Simulation summary

Formula  Space group  System  Method  V/N [Å³ per atom]  lab value
anti-Ruddlesden–Popper As2Ca4O  -  +2% axial strain in the [001] direction  MACE-MPA-0 (machine-learned potential)  23.5  -
Ti2Ta2Si3Ge  Pmm2  -  DFT-PBEsol  15.3  -
GaPSe4  I-4, no. 82  (001) biaxial strain, ε = -3.6%  DFT-PBE  26.9  -
FeNi3Pt3V  P-4m2, no. 115  -  PET-OMat-S (machine-learned potential)  13.1  -
BaSnS3  P63/mmc  -  DFT-PBE  26.6  -
LiMg  P-6m2, no. 187  -  PBE+D3(BJ)  20.3  -
As2O6Pb  P-31m, no. 162  -  vdW-DF  14.0  -
rock-salt silicon carbide  Fm-3m, no. 225  -  r²SCAN+D3(BJ)  8.1  SiC (R3m): volume 10.35 Å³/atom (diffraction)
N3Nb2Ti  C2/m, no. 12  (001) biaxial strain, ε = -2.4%  DFT-PBE  10.2  -
beta-germanium monotelluride  -  -  DFT-PBE  27.6  volume 26.81 Å³/atom (diffraction)
ClCsO3  Pmn2_1, no. 31  (100) biaxial strain, ε = +1.5%  PET-OMAD-S+D3(BJ) (machine-learned potential)  18.5  unstrained ClCsO3 (R3m): volume 19.67 Å³/atom (298 K, diffraction)
C3Ge2Si4Zr  R3m, no. 160  -  rev-vdW-DF2  14.4  -
Y2Re4GaGeC2  Amm2  -  PET-OMat-S (machine-learned potential)  16.3  -
Cl8HgLi6  Fm-3m, no. 225  -  MACE-MPA-0 (machine-learned potential)  19.3  -
stishovite (SiO2)  P42/mnm  -  DFT-PBEsol  7.9  volume 7.76 Å³/atom (diffraction)
CoNiPt  P3m1, no. 156  -  MACE-MPA-0 (machine-learned potential)  13.0  -